| Compound | Symmetry | Case | Method | Result | measured |
|---|---|---|---|---|---|
| K2ScTlI6 | #146 | - | HSE | computed largest spacing between adjacent energy levels near the Fermi level 3.516 eV; computed electronic gap between occupied and empty levels 3.516 eV | - |
| Mg3TiRh4 | R-3m | neutral Rh-on-Ti antisite, 32-atom cell | TM | N(E) within ~0.4 eV of EF 0.560 states/eV per atom | - |
| tetragonal Ru2Si3 | #116 | - | GGA-PBEsol | volume per atom 14 A^3/atom | volume 13.47 Å³/atom (diffraction) |
| La3Pt3Ge | P-1 | (010) surface, 10.9 Å film | HSE | N(E) within ~0.2 eV of EF 0.597 states/eV per atom | - |